Calculated properties

* InSbS3 (space group Cmc21), +2.4% uniaxial strain along [010], other dimensions held: rVV10 theoretical band gap 0.70 eV
* Ti2Ge5C7 (space group R3m), +2.4% biaxial strain in the (0001) plane: HSE06 theoretical band gap 1.70 eV
* InGa3Te2S2 (space group P3m1), at 3 GPa: PBE0-1/3 theoretical band gap 1.87 eV
* BaSnTeO6 (space group P-6c2), using the BaGeTeO6 cell parameters: HSE06 theoretical band gap 5.25 eV
* In3Ga2P4Sb (space group R3m), (0001) biaxial strain, ε∥ = +1.6%, ε⊥ = 0: PBEsol theoretical band gap 0.00 eV
* Pb2Zn4S5Se (space group R3m), on the lattice of Hg2Zn4S5Se: r2SCAN theoretical band gap 1.03 eV
* AuScS2 (space group R-3m), using the AuAlS2 cell parameters: DD-r2SCANH theoretical band gap 1.56 eV
* Li3AuSe2 (space group R-3c): GW (G₀W₀@HSE06) theoretical band gap 3.66 eV
* Pb2HgSn3Se6 (space group C2/m): ωB97X theoretical band gap 4.40 eV
* Al2NP (space group R3m): HSEsol theoretical band gap 0.25 eV
* Nb4InAlC2 (space group P-6m2): HISS theoretical band gap 0.00 eV
* Li2GeO3 (lithium metagermanate) (space group Cmc21): mBJ theoretical band gap 6.04 eV [measured: optical gap = 6.0 eV]
* Cs2H2FCl3 (space group Fmm2): ωB97X theoretical band gap 10.45 eV
* Cs2CuCl (space group Cmcm): HSE12s theoretical band gap 0.00 eV
* Cd2HgSTe2 (space group I-4m2): MGGAC theoretical band gap 1.10 eV
* Ra2LaSbO6 (space group R-3), on the lattice of Ra2LaBiO6: optB88-vdW theoretical band gap 3.19 eV
* Cd3S2Te (space group P3m1): optB88-vdW+U theoretical band gap 0.00 eV
* TlCu3O2 (space group P2): WC (remark: doubtful: the gap is so narrow that the bands may be crossed or inverted) theoretical band gap 0.11 eV
* gray elemental selenium: HSE12 theoretical band gap 1.88 eV [measured: band gap = 1.8 eV (298 K)]
* Lu2CuO4 (space group Cmce): r2SCAN theoretical band gap 0.00 eV
* AcSBr (space group P4/nmm), -1.2% uniaxial deformation along [001]: HSE06 theoretical band gap 4.17 eV
* WZnAl2 (space group I-4m2), (001) biaxial strain, ε∥ = +2%, ε⊥ = 0: r2SCAN+rVV10 theoretical band gap 0.00 eV
* Rh3Al2In (space group P4/mmm): HSE12s theoretical band gap 0.00 eV
* Li3LaSb2 (space group P-3m1): LDA (remark: doubtful: the gap is so narrow that the bands may be crossed or inverted) theoretical band gap 0.07 eV
* TaPtAl (space group F-43m): LDA theoretical band gap 0.47 eV
* CdHg2ZnS4 (space group Cm): evGW@r2SCAN theoretical band gap 1.38 eV
* ZnSe (zinc monoselenide) (space group P6222): HSE06 theoretical band gap 1.64 eV [measured: ZnSe (zincblende, F-43m): band gap = 2.7 eV (298 K)]
* Ag3AsO4 (trisilver arsenate) (space group P-43n), +1% isotropic strain within the (001) plane: M06-SX theoretical band gap 1.55 eV [measured: unstrained Ag3AsO4 (P-43n): band gap = 1.55 eV (powder, diffuse reflectance)]
* SrMg2Sn2 (space group I4/mmm), -1.2% uniaxial strain along [110]: LAK theoretical band gap 0.00 eV
* Nb3VCN2 (space group Immm): HSE03 theoretical band gap 0.00 eV
* MgSbO2F (space group P21/m), +1% uniaxial deformation along [001]: vdW-DF theoretical band gap 3.49 eV
* In2AlGaB2N6 (space group P1): HSE06 theoretical band gap 2.77 eV